Calculated properties

Compound; Space group; Case; Method; Remark; Result; experiment
baddeleyite (zirconia); -; (001) face, film 5.2 angstroms in thickness; revPBE; -; electron affinity 2.89 eV; ZrO2 (phase not stated): electron affinity = 2.07 eV
MgTa2O6; Amm2; -; DFT (r2SCAN); -; "shear modulus (Hill average) 18.16 GPa; Young's modulus (Hill average) 49.69 GPa; highest zone-centre vibration of the computed cell 974.8 cm⁻¹; Poisson's ratio (Hill average) 0.368; longitudinal speed of sound in a polycrystal 4.079 km/s; transverse speed of sound in a polycrystal 1.864 km/s"; -
LaNiGa2; Cmmm, orthorhombic; (100) face, film 8.5 angstroms in thickness; DFT-PBE; -; density of states within about 0.2 eV of the Fermi level 0.979 states/eV per atom; -
ordered GaTe0.5Se0.5; P3m1, trigonal; -; PBE+D3(BJ); -; lowest optical phonon at the zone centre (negative if imaginary) 20.96 cm⁻¹; -
WMo2S6; Cm, monoclinic; 2D slab, N = 2 layers; PBE+D3(BJ); doubtful; ionization potential 5.38 eV; -
NiFe; R-3m, rhombohedral; -; DFT-PBE; -; volume 11.3 Å³ per atom; NiFe (P4/mmm): volume = 11.49 Å³/atom (diffraction)
Ta5NbC6; Pmmm; -; PET-OMAD-S (machine-learned potential); -; bulk modulus 302 GPa; -
ordered Zr0.4Ti0.6N; R-3m, rhombohedral; substitutional phosphorus on the nitrogen site (PN) (site 3 of 3), P doping level: 20%; DFT-PBEsol; -; "lattice constant a 3.132 Å; lattice constant c 40.18 Å; mean distance from the doped site to its 6 nearest neighbours 2.560 Å; change in volume per atom 10.31 %"; -